| compound | space group | system | method | result | experimental value |
|---|---|---|---|---|---|
| HfS₃SeW | P3m1 | constrained to the ReWS₃Se lattice | TPSS | density of states at the Fermi level 0.228 states/eV per atom | - |
| CrCuSeTe | P3m1 | under uniaxial strain of +1.6% in the [0001] direction | DFT (LDA) | total magnetic moment per atom 0.8 μB per atom | - |
| Al₁₀TaW | P312 | under uniaxial strain of -2.4% in the [11-20] direction | EAM (force field) | strain energy E_s 2.064 meV/atom; uniaxial stress σ (positive in tension) -1.680 GPa | - |
| manganese(II) titanate | R3c | -3% biaxial strain parallel to (0001) | rigid-ion Morse (force field) | volume 10 Å^3/atom | unstrained MnTiO3 (R-3): volume 10.89 Å³/atom (diffraction) |
| Fe₃Mn | P-6m2 | - | SevenNet-l3i5 (machine-learned potential) | volume 11 Å^3/atom | - |
| ReSe₄W | P-6m2 | - | PBE+D3(BJ) | formation energy per atom -0.3 eV atom⁻¹ | - |
| N₃TaW₂ | R32 | - | optB88-vdW | electronic DOS in a window of about ±0.2 eV centered on the Fermi energy 0.469 states/eV per atom | - |
| CuGaIn₄S₈ | F-43m | -1% biaxial strain parallel to (111) | PET-OMAD-S (machine-learned potential) | strain energy E_s 1.792 meV/atom; mean in-plane stress σ_∥ (positive = tensile) -1.454 GPa | - |
| CaSrNF | R3m | +1% biaxial strain in the (0001) plane, other dimensions held | HSE06@PBE | computed direct band gap 2.905 eV | - |
| Ta2Nb3P5 | Amm2 | - | WC | electronic DOS in a window of about ±0.2 eV centered on the Fermi energy 0.199 states/eV per atom | - |
| SnGeSSe | P21/m | - | DFT (LDA) | computed energy gap 0.6 eV | - |
| HfMoO₅ | I4mm | at a pressure of 7.5 GPa | DFT-PBEsol | volumetric strain -5.524 % | - |
| As₂Bi₂Nb₃Ta | Pmm2 | +4.5% [001] uniaxial strain, lateral dimensions fixed | DFT-PBE | computed energy gap 0.0 eV | - |
| AlLa₂O₆Ru | R-3 | under uniaxial strain of -1% in the [0001] direction | DFT-PBEsol | a 5.551 Å; cell parameter along the c axis 12.88 Å; density 7.272 g/cc; ⟨d_NN⟩ 2.012 Å; shortest O–X distance (X in the first shell) 1.894 Å; maximum distance from O to its first-shell neighbors 2.032 Å | - |
| Ga4Se3S | P3m1 | - | PBE0@PBE | computed direct band gap 2.372 eV | - |
| Br₆In₂ScTl | Fm-3m | at a pressure of 8 GPa | DFT-PBEsol | a 10.48 Å; density 5.533 g/cc; ⟨d_NN⟩ 2.754 Å | - |